Sr2ScNbO6 (strontium scandium niobium oxide) [Fm-3m], lattice fixed to that of Sr2AlNbO6 | DD-r²SCANH+SOC | calculated smallest direct gap 5.370 eV
intermetallic Nb3Ru6In2Ga [Immm] | optPBE-vdW | volume 15.9 Å³ per atom
Cu2S2SiTe [Imm2] | r²SCAN | electron effective mass 0.29 electron masses
intermetallic MgCu4Sn [F-43m] | r²SCAN | lattice constant a 6.989 Å | density 7.727 g/cm³ | mean distance to the nearest neighbour 2.607 Å | shortest distance from Mg to its first shell of neighbours 2.897 Å | longest distance from Mg to its first shell of neighbours 3.026 Å; vs experimental value: a = 7.042 Å
BeMgSn2As4 [I-4] | PET-OMat-S+D3(BJ) (machine-learned potential) | formation energy -0.18 eV per atom
GST-124 [R3m], under uniaxial strain of +1% in the [11-20] direction | rVV10 | lattice constant a 4.322 Å | lattice constant c 43.07 Å | density 5.872 g/cm³ | mean distance to the nearest neighbour 3.020 Å | shortest distance from Te to its first shell of neighbours 2.873 Å | longest distance from Te to its first shell of neighbours 3.364 Å; vs experimental value: unstrained GeSb2Te4 (stable, layered, R-3m): density 6.467 g/cm³ (calculated from lattice parameters)
CdHg3SeTe3 [Pmm2] | PET-MAD-S 1.6+D3(BJ) (machine-learned potential) | lowest optical phonon at the zone centre (negative if imaginary) 19.61 cm⁻¹
LaPdSn2Si (lanthanum palladium tin silicide) [I4mm] | PET-MAD-S 1.6 (machine-learned potential) | lowest optical phonon at the zone centre (negative if imaginary) 68.58 cm⁻¹
MgGa2Se4 [R-3m] | LDA | volume 23.5 Å³ per atom
Ti2WB6 (titanium tungsten boride) [R-3m] | rSCAN | formation energy -0.84 eV per atom
Mg6SSe2Te3 [Pm] | PBEsol | lowest optical phonon at the zone centre (negative if imaginary) 36.08 cm⁻¹ | mean electronic relative permittivity 5.232 | long-wavelength refractive index (mean over directions) 2.288
dibarium silicate [P21/m] | PBEsol | formation energy -3.01 eV per atom; vs experimental value: Ba2SiO4 (Pnma): formation enthalpy -2287.8 kJ/mol, or -3.3874 eV/atom (298 K)
Hf2Ti2Al3 [P6/mmm] | LDA | density of states within about 0.2 eV of the Fermi level 0.557 states/eV per atom
rock-salt stannous telluride [Fm-3m], (111) plane strained biaxially by +1% | PET-OMat-S (machine-learned potential) | volume 33.1 Å³ per atom; vs experimental value: unstrained SnTe (Fm-3m): volume 31.55 Å³/atom (diffraction)
Nb5VIn2 [I4/mmm] | MACE-MPA-0 (machine-learned potential) | shear modulus (Hill average) 46.55 GPa | Young's modulus (Hill average) 124.4 GPa | highest zone-centre vibration of the computed cell 182.2 cm⁻¹ | energy of mixing from Nb3In and V3In in the P4/mmm structure 10.41 meV/atom | Poisson's ratio (Hill average) 0.336 | longitudinal speed of sound in a polycrystal 4.758 km/s
Ga3InP3Sb [R3m] | PBEsol | shear modulus (Hill average) 37.39 GPa | Young's modulus (Hill average) 94.79 GPa | elastic constant C11 120.6 GPa | elastic constant C12 44.44 GPa | elastic constant C13 35.30 GPa | elastic constant C33 140.3 GPa